Se3Ta2 (P2_1/m), +0.75% equibiaxial strain in (100) by MS-PBEl → N(E) within ~0.2 eV of EF 0.432 states/eV per atom
Fe2InMn (P4/mmm) by DFT (r2SCAN) → formation energy from the elements 0.12 eV atom⁻¹
FeNb2O9Sr3 (P-3m1) by hybrid DFT (HSE06) (remark: doubtful: it includes the strain energy of another functional's geometry) → formation energy from the elements -2.82 eV atom⁻¹
S2V (P4_2/mnm), [001]–[110] shear strain: +3.38% by PBEsol+DMFT → max. long-lived d moment (PM state) 0.450 Bohr magnetons, largest equal-time local magnetic moment of any d shell 1.856 Bohr magnetons, quasiparticle mass renormalization 1.409
Ba2SrI6 (P-62m), +0.8% uniaxial strain along [11-20] by hybrid DFT (HSE06) → average strain perpendicular to the loading direction -0.293 %
α-AlH3 by DFT-LDA → calculated smallest direct gap 2.574 eV; vs experiment: optical gap = 3.72 eV (powder, UV-vis diffuse reflectance absorption edge)
Au2Si (Fm-3m) by DFT (r2SCAN) → volume 17.9 Å³/atom
Ga3In3PSb5 (Pmm2) by DFT (r2SCAN) → volume 24.4 Å³/atom
Ga5InSe3Te3 (Cm) by HLE17 → directionally averaged hole effective mass (harmonic mean) 0.507 m₀
ordered Hg0.4Mg0.6S0.8Se0.2 (R3m), [11-20]–[0001] shear strain: +4.5% by DFT (r2SCAN) → effective mass of electrons 0.16 m₀
Nb3TaC3 (R3m) by DFT (PBEsol) → volume 12.2 Å³/atom
ordered Hf0.5Zr0.5WCN (C2/m) by DFT (PBEsol) → volume 11.1 Å³/atom